Calculated properties

Cd2AsCl [P3m1] | GGA-PBEsol | atomic volume: 29 Å³/atom
TiWRu2 [P4/mmm], -1.5% (001) biaxial strain | GGA-PBE (remark: doubtful) | E(ε) − E(0): 7.721 meV atom⁻¹
HfTaTi2O8 [Pmmm], -0.5% biaxial strain in the (001) plane | GGA-PBEsol | mean density of states in a window of roughly ±0.4 eV centred on E_F: 0.425 states/eV per atom | spin polarization near E_F: 22.54 % | largest local magnetic moment (spin contribution): 0.314 μB | E(ε) − E(0): 1.157 meV atom⁻¹ | half-trace of the in-plane stress tensor (compression negative): -2.953 GPa
TiO2-II [Pbcn], +0.8% uniaxial deformation along [001] | r²SCAN | computed band gap: 2.9 eV; vs measured: TiO2 (Pbcn): band gap = 3.18 eV (powder, nanostructure, valence-loss EELS and UV-VIS diffuse reflectance)
Lu4O3Te3 [Cm] | RPBE (remark: doubtful: it includes the strain energy of another functional's geometry) | ΔE_f: -2.3 eV per atom
Co3Au3Sn2 [R-3m] | LDA | mean density of states in a window of roughly ±0.2 eV centred on E_F: 1.010 states/eV per atom | spin polarization near E_F: -52.73 % | largest local magnetic moment (spin contribution): 1.523 μB
InGa4AlN6 [Cm] | HSE06@PBE | computed minimum vertical band gap: 2.787 eV
CdZn3O4 [Amm2] | SevenNet-l3i5 (machine-learned potential) | minimum optical phonon frequency ω_min at the Γ point (imaginary modes negative): 39.17 cm^-1